Simulation summary

SrWO2Se (P4/mmm) by PET-OMat-S (machine-learned potential) -> bulk modulus K 103 GPa
RuNiSi2 (ruthenium nickel silicide) (P2_1) by GGA-PBEsol -> bulk modulus K 232 GPa
intermetallic ScFe3Mn3Sn6 (P6mm) by SevenNet-0 (machine-learned potential) -> bulk modulus K 94 GPa
In7P3Sb4 (R3m) by PET-MAD-S 1.6+D3(BJ) (machine-learned potential) -> bulk modulus K 52 GPa
ordered W0.5Mo0.5N (Pmm2) by GGA-PBE -> bulk modulus K 355 GPa
intermetallic Co3Cu (Pmmm) by EAM (force field) -> bulk modulus K 165 GPa
B20 CoSi (P2_13) by GFN1-xTB (tight binding) -> bulk modulus K 195 GPa; vs experimental value: bulk modulus = 207 GPa
BaSrIrO4 (barium strontium iridium oxide) (I4mm) by SevenNet-0 (machine-learned potential) -> bulk modulus K 109 GPa
Mg2SnGeO6 (R3) by SevenNet-l3i5 (machine-learned potential) -> bulk modulus K 150 GPa
Sr2ZrTiO6 (P4/mmm) by GGA-PBEsol -> bulk modulus K 174 GPa
CuYS2 (copper yttrium sulfide) (I-42d) by PET-MAD-S 1.6 (machine-learned potential) -> bulk modulus K 67 GPa
Al2AsSb (R3m) by GGA-PBEsol -> bulk modulus K 61 GPa